First-principles data

GeSi3Sn2 [P3m1] (-2% (0001) biaxial strain) was studied in AM05, where its electronic DOS in a window of about ±0.4 eV centered on the Fermi energy equals 0.188 states/eV per atom.
When CrB2 (P6/mmm) is measured, the C12 is 117.3 GPa (single crystal, 300 K, rectangular parallelepiped resonance), the C13 is 119.7 GPa (single crystal, 300 K, rectangular parallelepiped resonance), the C33 is 343.3 GPa (single crystal, 300 K, rectangular parallelepiped resonance), the C44 is 143.1 GPa (single crystal, 300 K, rectangular parallelepiped resonance), the ordered moment is 0.5 μB (hexagonal C32 (AlB2-type), single crystal, for Cr, neutron scattering) and the Poisson's ratio is 0.207 (300 K, Hill average of measured elastic constants). AlB2-type CrB2 [P6/mmm] was studied in DFT-PBEsol, where its elastic stiffness c12 equals 181.9 GPa, its elastic stiffness c13 equals 216.0 GPa, its elastic stiffness c33 equals 218.7 GPa, its elastic stiffness c44 equals 181.4 GPa, its maximum local spin moment equals 0.629 μ_B and its Poisson's ratio (Voigt–Reuss–Hill average) equals 0.267.
davemaoite (calcium metasilicate) [Pm-3m] (-2.25% (001) biaxial strain) was studied in rMGGAC (remark: doubtful: the run may have ended in a false, metastable or unconverged electronic or spin state), where its direction-averaged hole mass mh (harmonic mean) equals 0.910 mₑ.
Within DFT-HSE06, Ba2CaLi4P4Sr [C2/m] (-0.75% [100] uniaxial strain) is found to have an atomic volume of 23 Å^3/atom.
Hf2O8SiTi [Cmm2] (-1% (001) biaxial strain) was studied in DFT-PBEsol, where its atomic volume equals 11 Å^3/atom.
MgHg3STe3 [Pmm2] was studied in DFT-r2SCAN, where its atomic volume equals 32 Å^3/atom.
C2WZr2 [P4/mbm] was studied in DFT-HSE06, where its elastic stiffness c33 equals 441.4 GPa, its elastic stiffness c44 equals 111.9 GPa, its Poisson's ratio (Voigt–Reuss–Hill average) equals 0.251, its polycrystalline longitudinal sound velocity equals 6.523 km/s, its transverse elastic wave velocity in the polycrystal equals 3.761 km/s and its Debye characteristic temperature from elastic data equals 531.4 K.
Within DFT-PBEsol, MgMn2Pt9 [P4/mmm] (remark: without LO-TO splitting) is found to have a highest Γ-point phonon frequency of 292 cm⁻¹.